Simulation summary

With PET-OMat-S (machine-learned potential), we obtain for Ga3P2As (0 1 0) (#44) (film 11.8 angstroms in thickness) a surface energy per unit area of 0.73 J/m2.
With DFT (PBEsol), we obtain for rock-salt CsF (#225) a mean electronic dielectric constant ε∞ of 2.423, a n_avg (long-wavelength limit, mean over directions) of 1.557 and a ne − no of 0.000. Measurements on CsF (Fm-3m) find an electronic permittivity of 2.2 and a refractive index of 1.478 (291 K).
With DFT-LDA, we obtain for a 2D form of Cu2TeS2Se2 (#42) (1-layer slab) (remark: doubtful) an electron affinity (EA) of 5.32 eV.
Calculations on vanadium incorporated on the Ti sublattice in cubic SrTiO3 (#221) (with 25% vanadium) with DFT (PBE) yield a net spin magnetic moment per cell of 1 μB and a maximum local spin moment of 0.720 μB.
With DFT (PBE), we obtain for a 2D form of ordered FeS0.5Se0.5 (#99) (2-layer-thick film) (remark: doubtful) a near-Fermi-level density of states (DOS, window half-width ≈ 0.2 eV) of 0.629 states/eV per atom.
Calculations on ordered NiGe0.5Si0.5 (0 1 0) (#11) (film 5.1 angstroms in thickness) with DFT (PBE) yield a WF of 4.34 eV.
With DFT (PBEsol), we obtain for TaVB4 (#71) a calculated bandgap energy of 0.00 eV.
Calculations on α-Li2O with r2SCAN meta-GGA yield a calculated bandgap energy of 5.70 eV. In experiments on it, the band gap is 8.0 eV.
Calculations on InN (11-20) (film 3.6 angstroms in thickness) with PBE+D3 yield a calculated bandgap energy of 1.10 eV. Measurements on bulk InN (P63mc) find a band gap of 0.7 eV (photoluminescence).
Calculations on ordered Sn0.25Ge0.75S2 (#121) with PBE+D3(BJ) yield a formation energy of -0.41 eV/atom.
Calculations on As4P3Br3 (Cm) with PET-MAD-S 1.6+D3(BJ) (machine-learned potential) yield a formation energy of -0.12 eV/atom.
Calculations on Co3RuSi8 (#221) with DFT (PBE) yield a near-Fermi-level density of states (DOS, window half-width ≈ 0.4 eV) of 0.420 states/eV per atom.
With DFT (PBEsol), we obtain for Ca3SiGe5 (R3) (remark: doubtful: it includes the strain energy of another functional's geometry) a formation energy of -0.48 eV/atom.
With AM05, we obtain for Fe2CoNi (#123) a magnetic moment of 2.00 μ_B/atom.
Calculations on neutral In on the Sb site (In_Sb) (next to 4 Al) in In3GaAl2Sb6 (#156) (36-atom cell, chemical potentials of the pure elements) with DFT (PBEsol) (remark: doubtful) yield an energy of formation of 1.79 eV.
Calculations on neutral Se on the Mg site (Se_Mg) in kieserite-type MgH2SeO5 (36-atom supercell) with vdW-DF-C09 yield a calculated HOMO-LUMO gap of 1.549 eV.
With DFT (PBE), we obtain for a neutral S vacancy defect (v_S) (next to 1 Hf and 2 Zr) in a sheet of Hf2ZrS3Se3 (27-atom supercell) a WF of 4.89 eV.
With PET-OMat-S (machine-learned potential), we obtain for ZrTiSi4 (Pmmn) an average volume per atom of 15.6 Å³ per atom.
With DFT-LDA, we obtain for neutral Ga on the Se site (Ga_Se) in a sheet of GaSe (32-site supercell, μ_Se at the Se-rich limit) (remark: doubtful: it includes the strain energy of another functional's geometry) an energy of formation of 3.93 eV.
With PET-OMat-S (machine-learned potential), we obtain for Pt2S2SeTe (#8) (remark: doubtful: it relaxed to a cell whose proportions differ from the given one's by over 8%) a softest optical mode frequency at q = 0 (negative if unstable) of 85.66 1/cm.
With DFT (PBEsol), we obtain for Ca3GeO (#74) a lattice parameter along the a axis of 6.600 Å, a lattice parameter b of 9.334 Å, a length of lattice vector c of 6.623 Å, a ρ_calc of 3.400 g/cm^3, an average nearest-neighbour interatomic distance of 2.489 Å and an average nearest-neighbor distance around O (CN = 6) of 2.345 Å. Experiment gives it a = 6.676, b = 9.441, c = 6.676 Å (single crystal, 100 K, single-crystal XRD, on the paper's own axes).
Calculations on neutral O at an interstitial site (O_i) in Ga5ScN6 (#146) (24-atom cell, chemical potentials of the pure elements) with WC (remark: doubtful: it includes the strain energy of another functional's geometry) yield an energy of formation of 1.02 eV.
Calculations on a neutral Ir vacancy defect (v_Ir) in pyrite IrTe2 (24-atom supercell) with DFT (PBE) yield a mean outward NN displacement Δr around the defect of -0.023 Å and a maximum change in position of a host atom of 0.089 Å.
With r²SCAN+D3(BJ), we obtain for Mg3RuC4 (1 0 0) (#71) (film 6.8 angstroms in thickness) a surface energy per unit area of 1.56 J/m2.